Computed values

| formula | symmetry | theory | volume [Å^3/atom] | measured |
|---|---|---|---|---|
| AlTeBr3Cl4 | R3 | r2SCAN+D4 | 38.1 | - |
| Th₇P₈ | #225 | DFT (r2SCAN) | 27.0 | - |
| RbZnAlP₂ | #186 | DFT (r2SCAN) | 22.9 | - |
| alpha-sodium trioxovanadate(V) | #15 | DFT (r2SCAN) | 13.8 | NaVO3 (Cc): volume 13.74 Å³/atom (diffraction) |
| KPt₅(CN)₁₁ | #5 | DFT (r2SCAN) | 18.8 | - |
| CsBaSn₄ | #216 | DFT (r2SCAN) | 33.3 | - |
| Li3ClF6 | Cmmm | hybrid DFT (HSE06) | 12.2 | - |
| ScNiC₂ | #38 | DFT (r2SCAN) | 10.6 | - |
| CaSnF₆ | #148 | DFT (r2SCAN) | 17.1 | - |
| MgAg₂ | #139 | DFT (r2SCAN) | 17.7 | - |
| Sr2PdAg3 | Cm | DFT (r2SCAN) | 24.6 | - |
| Sc₂Ir₅GaB₂ | #127 | DFT (r2SCAN) | 13.3 | - |